Computed values

DFT-r2SCAN gives a neutral vacancy on the Al sublattice (VAl) (site 2 of 5) in Al5 As7 Ga2 [Cm] (42-site supercell) a calculated widest band gap in the vicinity of the Fermi level of 1.574 eV and a calculated energy separation between the highest filled and lowest empty states of 0.000 eV.
SCAN0 gives In substituting for Tl in AgTl2CrCl6 [C2/m] (1 in 8) a calculated widest band gap in the vicinity of the Fermi level of 3.514 eV, a calculated energy separation between the highest filled and lowest empty states of 3.514 eV, a total spin magnetic moment of the cell of 12 Bohr magnetons and a highest spin magnetic moment among all atomic sites of 2.993 Bohr magnetons.
DFT-r2SCAN predicts that a P-on-As substitution (PAs) in As2 B1 K3 [C2/c] (1 of 8 replaced) has a calculated widest band gap in the vicinity of the Fermi level of 1.881 eV and a calculated energy separation between the highest filled and lowest empty states of 1.881 eV.
DFT-HSE06 gives Ba1 Hg1 K1 Sb1 [F4̄3m] a calculated widest band gap in the vicinity of the Fermi level of 1.186 eV and a calculated energy separation between the highest filled and lowest empty states of 1.186 eV.
RS-DDH gives a Sn-on-Al substitution (SnAl) in Al1 Nb1 O5 Sr1 [C2/c] (1 of 4 replaced) a calculated widest band gap in the vicinity of the Fermi level of 3.571 eV, a calculated energy separation between the highest filled and lowest empty states of 1.240 eV, a total spin magnetic moment of the cell of 1 Bohr magnetons and a highest spin magnetic moment among all atomic sites of 0.125 Bohr magnetons.
DD-r2SCANH predicts that a neutral O self-interstitial (Oᵢ) in scheelite-type YVO₄ [I4₁/a] (24-site supercell) has a calculated widest band gap in the vicinity of the Fermi level of 4.735 eV and a calculated energy separation between the highest filled and lowest empty states of 4.735 eV. In the lab, undoped YVO4 (I41/amd) shows a band gap of 3.7 eV (phosphor host, Eu activated).
DFT-HSE06 predicts that Al10 Ga13 N25 Pb2 [P1] (widely separated impurity pair) has a calculated widest band gap in the vicinity of the Fermi level of 2.134 eV and a calculated energy separation between the highest filled and lowest empty states of 0.926 eV.
LC-ωPBE predicts that C7 Ge1 Si8 [F4̄3m] has a calculated widest band gap in the vicinity of the Fermi level of 4.439 eV and a calculated energy separation between the highest filled and lowest empty states of 4.439 eV.
DD-r2SCANH predicts that a Bi-on-Se substitution (BiSe) (site 6 of 7) in Mo1 S1 Se7 W3 [Pm] (1 of 14 replaced) has a calculated widest band gap in the vicinity of the Fermi level of 0.869 eV and a calculated energy separation between the highest filled and lowest empty states of 0.000 eV.
DFT-HSE06 predicts that Sn substituting for Mn (site 1 of 2) in CoMn2TiO6 [R3] (1 in 8) has a calculated widest band gap in the vicinity of the Fermi level of 2.050 eV, a calculated energy separation between the highest filled and lowest empty states of 2.050 eV, a total spin magnetic moment of the cell of 23 Bohr magnetons and a highest spin magnetic moment among all atomic sites of 4.520 Bohr magnetons.
DD-RSH-CAM predicts that O2 Si1 [C2/m] has a calculated widest band gap in the vicinity of the Fermi level of 11.44 eV and a calculated energy separation between the highest filled and lowest empty states of 11.44 eV. Measurements on O2 Si1 (α-quartz, P3121) find a band gap of 8.9 eV.
DFT-HSE06 predicts that Al2 As3 In1 [Pmn2₁] has a calculated widest band gap in the vicinity of the Fermi level of 1.672 eV and a calculated energy separation between the highest filled and lowest empty states of 1.672 eV.
DFT-HSE06 gives Na10 O1 Pd5 S9 [P1] (widely separated impurity pair) a calculated widest band gap in the vicinity of the Fermi level of 2.112 eV and a calculated energy separation between the highest filled and lowest empty states of 2.112 eV.
DFT-HSE06 predicts that Nb substituting for As in Ag3AsS4 [Pmn21] (1 in 4) has a calculated widest band gap in the vicinity of the Fermi level of 1.827 eV and a calculated energy separation between the highest filled and lowest empty states of 1.827 eV.
DFT-HSE06 predicts that a Se-on-Ga substitution (SeGa) (site 1 of 2) in hexagonal Ga₂S₃ [P6₁] (1 of 12 replaced) has a calculated widest band gap in the vicinity of the Fermi level of 1.379 eV, a calculated energy separation between the highest filled and lowest empty states of 0.763 eV, a total spin magnetic moment of the cell of 1 Bohr magnetons and a highest spin magnetic moment among all atomic sites of 0.249 Bohr magnetons. As measured, undoped Ga2S3 (Cc) has a band gap of 3.2 eV.
DFT-HSE06 predicts that a neutral K-on-Au antisite in RbKAuP [Amm2] (32-atom cell) has a calculated widest band gap in the vicinity of the Fermi level of 1.169 eV and a calculated energy separation between the highest filled and lowest empty states of 1.169 eV.
SCAN0 predicts that a S-on-O substitution (SO) (site 1 of 4) in B2 Cs1 O6 Ta1 [Pmn2₁] (1 of 24 replaced) has a calculated widest band gap in the vicinity of the Fermi level of 4.825 eV and a calculated energy separation between the highest filled and lowest empty states of 4.825 eV.
DD-r2SCANH gives CaGe2O5 [P-1] a calculated widest band gap in the vicinity of the Fermi level of 6.127 eV and a calculated energy separation between the highest filled and lowest empty states of 6.127 eV.
DFT-HSE06 predicts that a Ni-on-Ag substitution (NiAg) in Ag1 Ba1 Sb1 [P6₃/mmc] (1 of 8 replaced) has a calculated widest band gap in the vicinity of the Fermi level of 0.312 eV and a calculated energy separation between the highest filled and lowest empty states of 0.000 eV.
DFT-HSE06 gives Ag substituting for Cd in chalcopyrite CdGeAs2 [I-42d] (1 in 10) a calculated widest band gap in the vicinity of the Fermi level of 0.316 eV and a calculated energy separation between the highest filled and lowest empty states of 0.000 eV. In the lab, undoped CdGeAs2 (chalcopyrite, I-42d) shows a band gap of 0.53 eV (298 K).
HSE12 predicts that Cd5 Se2 Te5 Zn2 [R3m] has a calculated widest band gap in the vicinity of the Fermi level of 1.418 eV and a calculated energy separation between the highest filled and lowest empty states of 1.418 eV.
DFT-HSE06 predicts that a Hf-on-Cu substitution (HfCu) in Ag1 Cu2 P1 S4 [Pmn2₁] (Hf doping level: 12.5%) has a calculated widest band gap in the vicinity of the Fermi level of 1.250 eV and a calculated energy separation between the highest filled and lowest empty states of 0.000 eV.
B1WC gives a neutral vacancy on the C sublattice (VC) (site 3 of 3) in C3 Ge1 Si2 [Cm] (54-site supercell) a calculated widest band gap in the vicinity of the Fermi level of 0.605 eV and a calculated energy separation between the highest filled and lowest empty states of 0.605 eV.
DFT-HSE06 gives a neutral In self-interstitial (Inᵢ) in Al3 As6 In4 P1 [R3m] (42-site supercell) (remark: doubtful) a calculated widest band gap in the vicinity of the Fermi level of 0.736 eV.
DSH predicts that a Mn-on-Ni substitution (MnNi) in trirutile NiTa₂O₆ (1 of 4 replaced) has a calculated widest band gap in the vicinity of the Fermi level of 4.013 eV, a calculated energy separation between the highest filled and lowest empty states of 4.013 eV, a total spin magnetic moment of the cell of 11 Bohr magnetons and a highest spin magnetic moment among all atomic sites of 4.445 Bohr magnetons.
r2SCAN+SOC predicts that an I-on-Se substitution (ISe) (6-fold site) in Ca6 Se8 Zr1 [I4/mmm] (1 of 16 replaced) has a calculated widest band gap in the vicinity of the Fermi level of 1.991 eV and a calculated energy separation between the highest filled and lowest empty states of 0.000 eV.
HISS gives a neutral Se self-interstitial (Seᵢ) in Fr2 Pd1 Se2 [Immm] (40-site supercell) a calculated widest band gap in the vicinity of the Fermi level of 2.076 eV and a calculated energy separation between the highest filled and lowest empty states of 2.076 eV.
WC predicts that In2S3 [R-3c] has a calculated widest band gap in the vicinity of the Fermi level of 0.319 eV and a calculated energy separation between the highest filled and lowest empty states of 0.319 eV. Experiment gives In2S3 (I41/amd) a band gap of 2.1 eV.
DD-RSH-CAM gives a neutral vacancy on the Se sublattice (VSe) in Ag1 Al1 Se2 [P4̄m2] (32-site supercell) a calculated widest band gap in the vicinity of the Fermi level of 1.947 eV and a calculated energy separation between the highest filled and lowest empty states of 1.947 eV. When undoped Ag1 Al1 Se2 (I-42d) is measured, the band gap is 2.55 eV.
DFT-HSE06 predicts that a Nb-on-Ta substitution (NbTa) in 1:2 ordered perovskite Ba₃CaTa₂O₉ (1 of 6 replaced) has a calculated widest band gap in the vicinity of the Fermi level of 4.757 eV and a calculated energy separation between the highest filled and lowest empty states of 4.757 eV.
RS-DDH gives Gd1 O4 V1 [I4₁/amd] a calculated widest band gap in the vicinity of the Fermi level of 4.995 eV, a calculated energy separation between the highest filled and lowest empty states of 4.995 eV and a highest spin magnetic moment among all atomic sites of 6.940 Bohr magnetons.
PBEsol0 predicts that a neutral Se vacancy (next to 4 Zn) in CdZn3Se2Te2 [R3m] (32-atom cell) has a calculated widest band gap in the vicinity of the Fermi level of 2.093 eV and a calculated energy separation between the highest filled and lowest empty states of 2.093 eV.